Simulation summary

| crystal | symmetry | case | observed | method | remark | result |
|---|---|---|---|---|---|---|
| monoclinic Fr₂AsOCl₃F₂ | Cm | - | - | PET-MAD-S 1.6 (machine-learned potential) | - | volume per atom 26.1 Å³/atom |
| trigonal RbLaHgBr₆ | P312 | at 1 GPa | - | HSEsol | - | theoretical energy gap 3.25 eV |
| SrLuPt2Ga2 | P-3m1 | - | - | DFT-HSE06 | - | lowest zone-center optical phonon frequency (negative if imaginary) 67.66 cm-1 |
| tetragonal Ga₄Al₂Sb₃As₃ | P4̄m2 | - | - | DFT-HSE06 | - | theoretical energy gap 0.93 eV |
| cubic W₂ZnS₄ | Fd3̄m | - | - | DFT-HSE06 | - | G_Hill 35.42 GPa; E_Hill 97.10 GPa; elastic stiffness constant C11 177.1 GPa; elastic stiffness constant C12 99.06 GPa; elastic stiffness constant C44 33.20 GPa; ν (Hill average) 0.371 |
| Y2SiAlC | P4/mmm | - | - | PET-OMat-S (machine-learned potential) | - | formation enthalpy -0.44 eV per atom |
| orthorhombic Sr₃PdAs₄ | Immm | +2.4% biaxial strain in the (001) plane | - | DFT-r2SCAN | - | lattice parameter a 4.900 angstrom; lattice constant b 5.965 angstrom; c lattice constant 15.36 angstrom; D_calc 4.948 g/cc; mean nearest-neighbor separation 2.782 angstrom; minimum first-shell coordination distance d_min of Pd 2.520 angstrom |
| trigonal Al₂WO₆ | P3̄1m | -3.6% biaxial strain in the (0001) plane | - | r²SCAN+D3(BJ)-ATM | - | total energy per atom referenced to zero strain 40.66 meV atom⁻¹; mean in-plane stress σ_∥ (positive = tensile) -20.39 GPa |
| tetragonal Ba₂BeN₂ | I4/mmm | - | - | DFT-r2SCAN | - | volume per atom 20.4 Å³/atom |
| Sc4PAsBi2 | P2/m | +1.8% shear strain between [010] and [001] | - | r²SCAN+SOC | - | theoretical energy gap 0.00 eV |
| trigonal TiWSSe₃ | P3m1 | - | - | SCAN | doubtful: it includes the strain energy of another functional's geometry | formation enthalpy -0.88 eV per atom |
| monoclinic Pt₃IrSi₂ | Cm | - | - | DFT-PBEsol | doubtful: it relaxed to a cell whose proportions differ from the given one's by over 8%; without LO-TO splitting | highest phonon wavenumber at q = 0 (without LO–TO splitting) 394 cm-1 |
| monoclinic CsInSe₂ | C2/c | - | CsInSe2 (phase not stated): band gap 2.81 eV | DFT-HSE06 | - | theoretical energy gap 2.96 eV |
| tetragonal TiNbZn₆ | P4/mmm | - | - | PET-OMat-S (machine-learned potential) | - | G_Hill 57.10 GPa; E_Hill 147.2 GPa; elastic stiffness constant C11 159.0 GPa; elastic stiffness constant C12 96.85 GPa; elastic stiffness constant C13 94.50 GPa; elastic stiffness constant C33 154.7 GPa |
| NaCl-type GaTe | - | +1.5% biaxial strain in the (001) plane | unstrained GaTe (C2/m): volume 29.94 Å³/atom (diffraction) | optPBE-vdW | - | volume per atom 27.1 Å³/atom |
| wurtzite MgS | - | - | - | DFT-PBEsol | - | average κ_L at 300 K 29.18 W/mK; in-plane (⊥ c) lattice thermal conductivity at 300 K 28.73 W/mK; c-axis phonon thermal conductivity κ_ph at T = 300 K 30.07 W/mK; average lattice thermal conductivity of the isotopically pure crystal at 300 K 30.48 W/mK |
| orthorhombic Hf₂NbRh₆Zn₃ | Immm | -0.75% uniaxial strain along [010] | - | MACE-MPA-0 (machine-learned potential) | - | volume per atom 15.2 Å³/atom |
| tetragonal Mg₆ZnGa | I4/mmm | - | - | DFT-PBEsol | - | bulk modulus 41 GPa |
| Au2ZnGeTe4 | I-4 | - | - | PET-OMat-S (machine-learned potential) | - | elastic stiffness constant C44 24.10 GPa; ν (Hill average) 0.325; longitudinal wave velocity of the polycrystalline aggregate 3.118 km/s; isotropic aggregate V_S 1.587 km/s; θ_D^el 168.6 K |
| hexagonal Pd₂B | P6₃/mmc | - | - | DFT (LDA) | - | formation enthalpy -0.16 eV per atom |
| tetragonal Mg₄ZnAl | I422 | - | - | DFT-HSE06 | - | density of states within about 0.2 eV of the Fermi energy 0.334 states/eV per atom |
| Sc3Pd2Zn3 | P-62m | - | - | DFT-PBEsol | - | elastic stiffness constant C33 123.3 GPa; elastic stiffness constant C44 40.70 GPa; ν (Hill average) 0.340; longitudinal wave velocity of the polycrystalline aggregate 4.678 km/s; isotropic aggregate V_S 2.305 km/s; θ_D^el 296.4 K |
| trigonal SrSc₂TiO₆ | P3̄m1 | - | - | DFT-r2SCAN | - | electron effective mass 2.22 m₀ |
| cubic MnIrCoGe | F4̄3m | at 12 GPa | - | DFT (LDA) | - | magnetization M 1.26 μB/atom |
| orthorhombic Rb₄Au₄Se₂TeS | Imm2 | - | - | DFT-PBEsol | - | mean electronic dielectric constant ε_∞ 4.962; polarization-averaged long-wavelength refractive index 2.228 |
| NaMgSb | F-43m | - | - | MACE-MPA-0 (machine-learned potential) | - | bulk modulus 41 GPa |
| tetragonal Hf₂Zr₃TaCu₂ | I4mm | - | - | DFT-r2SCAN | - | D_calc 10.06 g/cc; mean nearest-neighbor separation 2.857 angstrom; lattice parameter a 4.431 angstrom; c lattice constant 15.78 angstrom; average bond length from Zr to its 13 closest atoms 3.074 angstrom; average bond length from Ta to its 13 closest atoms 3.030 angstrom |
| cubic CoAlSi | F4̄3m | - | - | N12 | - | formation enthalpy -0.51 eV per atom |
| cubic ZrPtCuAl | F4̄3m | - | - | DFT-r2SCAN | - | formation enthalpy -0.81 eV per atom |
| tetragonal BaCaMo₂O₈ | I4̄ | - | - | PET-OMAD-S (machine-learned potential) | - | isotropic aggregate V_S 2.470 km/s; θ_D^el 336.6 K |
| K2LiScI5Br | Cm | - | - | DFT-r2SCAN | - | mean electronic dielectric constant ε_∞ 3.776; polarization-averaged long-wavelength refractive index 1.943 |
| CdI2-type HfSe₂ | - | +3% shear strain between [1-100] and [0001] | - | HSE06+D3 | - | lowest zone-center optical phonon frequency (negative if imaginary) 104.7 cm-1 |